{"compound": "MoMg3O6", "space_group": "R-3", "method": "vdW-DF-cx", "density [g/cc]": 4.03, "energy relative to competing phases [meV atom⁻¹]": 40}
{"compound": "ZrSnO4", "space_group": "P2/c", "method": "DFT-HSE06", "theoretical smallest valence-to-conduction band separation at the same k-point [eV]": 5.47}
{"compound": "InY20Si11", "space_group": "Amm2", "method": "DFT-r2SCAN", "formation energy from the elements [eV per atom]": -0.8}
{"compound": "CaV2O6", "space_group": "Pbcn", "system": "(010) surface", "method": "DFT-r2SCAN", "IP [eV]": 7.7}
{"compound": "InTi2N (10-10)", "space_group": "P6_3/mmc", "method": "DFT (LDA)", "specific surface energy [J/m2]": 1.8}
{"compound": "V3K2O8", "space_group": "P-1", "method": "r²SCAN+U", "formation energy from the elements [eV per atom]": -2.4}
{"compound": "CuBiOS (102)", "space_group": "P4/nmm", "method": "r²SCAN+rVV10", "IP [eV]": 4.1}
{"compound": "RuV3Zr2", "space_group": "P6_3/mmc", "method": "DFT-r2SCAN", "remark": "the magnetic order is undecided", "highest magnetic moment on any atom [μ_B]": 0.39, "spontaneous magnetization [T]": 0.00, "abs(P(E_F)) [%]": 0.00, "energy gain of the FM state over the most stable alternative spin configuration [meV per magnetic atom]": 0.0}
{"compound": "Ga7AlNb8O32", "space_group": "Cm", "method": "r²SCANh", "theoretical band gap [eV]": 4.9}
{"compound": "Sr3GeN3", "space_group": "R-3", "method": "evGW0", "theoretical band gap [eV]": 1.0}
{"compound": "AlLu3O6", "space_group": "R-3", "method": "r²SCAN+rVV10", "energy separation to the next conduction band at the CBM [eV]": 0.59, "minimum splitting between the top two valence bands near the VBM [eV]": 0.03, "m_h* along the lightest direction [mₑ]": 2.39, "hole effective mass in the heaviest direction [mₑ]": 3.26, "energy separation between the VBM and the opposite-spin valence band edge [eV]": 0.00, "splitting between the top two valence bands at the VBM [eV]": 0.30}
{"compound": "MnCuNaSe2", "space_group": "P3m1", "method": "r²SCAN+rVV10", "highest magnetic moment on any atom [μ_B]": 4.12, "spontaneous magnetization [T]": 0.00, "energy gain of the FM state over the most stable alternative spin configuration [meV per magnetic atom]": -98}
{"compound": "Zr5S2", "space_group": "C2/c", "method": "r²SCAN+rVV10", "formation energy from the elements [eV per atom]": -1.0}
{"compound": "BiZr4Te3", "space_group": "Pmmn", "method": "r²SCAN+rVV10", "theoretical band gap [eV]": 0.0}
{"compound": "Ga24Zn24PO24N23", "space_group": "Cm", "method": "DFT-HSE06", "theoretical electronic band gap E_g with SOC included [eV]": 1.41}
{"compound": "Zn4Rh2Pr", "space_group": "P4_2/mnm", "method": "DFT-r2SCAN", "bulk modulus K [GPa]": 115}
{"compound": "Cd2InBi5", "space_group": "Cm", "system": "(001) surface", "method": "r²SCAN+rVV10", "specific surface energy [J/m2]": 0.5}
{"compound": "Bi2Se3", "space_group": "R-3m", "method": "DFT (LDA)", "surface energy weighted by Wulff facet area fractions [J/m2]": 0.27, "relative area of the most exposed facet family in the Wulff construction [%]": 58, "flatness of the Wulff construction": 3.44, "elongation of the equilibrium crystal shape": 1, "degree of sphericity of the equilibrium crystal habit": 0.712, "formation energy of a 5-nanometer particle [eV per atom]": -0.289}
{"compound": "Rb2AgVSe4", "space_group": "Fddd", "experiment": "volume = 30.71 Å³/atom (diffraction)", "method": "r²SCAN+rVV10", "volume [Å^3/atom]": 30}
{"compound": "Ru16BiBa7O48", "space_group": "P31m", "method": "DFT-r2SCAN", "volume [Å^3/atom]": 15}
{"compound": "RhBi7Br8", "space_group": "P2_1/c", "system": "S interstitial", "method": "the study of a defect (r²SCAN+rVV10, against HSE06's band edges)", "formation energy of the defect with the Fermi level at mid-gap, under growth conditions that favour it [eV]": 1.09, "midgap interstitial formation energy E_form relative to the elemental phase [eV]": 0.21}
{"compound": "ZnCsP", "space_group": "P4/nmm", "method": "DFT-HSE06", "theoretical band gap [eV]": 0.8}
{"compound": "Sn6TlCo2La3", "space_group": "Cmmm", "method": "r²SCAN+rVV10", "remark": "the magnetic order is undecided", "highest magnetic moment on any atom [μ_B]": 0.76, "spontaneous magnetization [T]": 0.06, "abs(P(E_F)) [%]": 20, "energy gain of the FM state over the most stable alternative spin configuration [meV per magnetic atom]": 3}
{"compound": "Ti8Pb7CaO24", "space_group": "P4mm", "method": "B3LYP", "theoretical band gap [eV]": 3.7}